DFT results

h-BN in P6_3/mmc, -1% [1-100] uniaxial strain | rev-vdW-DF2 | atomic volume: 8.9 A^3/atom [measured: unstrained BN (P63/mmc): volume 9.04 Å³/atom (diffraction)]
hexagonal MoSeTe in P-6m2, under biaxial strain of -4.5% in the (0001) plane | rVV10 | atomic volume: 22.3 A^3/atom